Simulation summary

crystal  symmetry  system  functional  remark  result  observed
ScBiO4  Cmmm  -  r²SCAN  -  bulk modulus K 166 GPa  -
(13-41) Zn6Ag6Mg surface  R-3  -  r²SCAN  -  surface energy per unit area 0.89 J m⁻²  -
Ba4Hf3S10  I4/mmm  -  r2SCAN+rVV10  -  net magnetic moment μ 0.00 μ_B/atom  -
Sc2O3  R-3  -  r²SCAN  -  volume 11.9 A^3/atom  Sc2O3 (Ia-3): volume = 11.92 Å³/atom (diffraction)
OsW2B2  Pnnm  -  r²SCAN  -  rigidity modulus 170 GPa; Young modulus 442 GPa  -
galenobismutite (Bi2PbS4)  -  -  r²SCAN  -  E_f -0.50 eV per atom  -
2H-AlAgO2  -  -  r2SCAN+rVV10  -  E_f -2.22 eV per atom  -
Ag16Mg8Ge7O32C  I-4  -  r²SCAN  -  volume 13.4 A^3/atom  -
In16As15P  I-43m  -  r2SCAN+rVV10  -  rigidity modulus 29 GPa; Young modulus 75 GPa  -
olivine-type SmNaGeO4  -  -  DD-RSH-CAM  4f levels left out  calculated DD-RSH-CAM direct–fundamental gap difference E_g,dir − E_g 0.17 eV  -
Rh5Te8  P-3m1  -  r2SCAN+rVV10  -  net magnetic moment μ 0.00 μ_B/atom  -
Pm15SbSe8O48  P1  -  r²SCAN  -  ε_∞ (r2SCAN) 3.96  -
(001) ZrSe2S surface  P2_1/m  -  the study of adsorption in HSE06+D4 (starting from r2SCAN+rVV10's structures)  -  H adsorption energy (HSE06+D4) 0.75 eV  -
Cs2SHI  P2_1/m  -  r2SCAN+rVV10  -  net magnetic moment μ 0.00 μ_B/atom  -
(121) SnAg4 surface  I4/m  -  RPBE  -  RPBE ΔE_ads(*H) 0.29 eV  -
MoMgCa2O6  P2_1/c  neutral oxygen vacancy  r²SCAN  unsure  change in total supercell magnetisation on introducing a vacancy 0.00 Bohr magnetons  -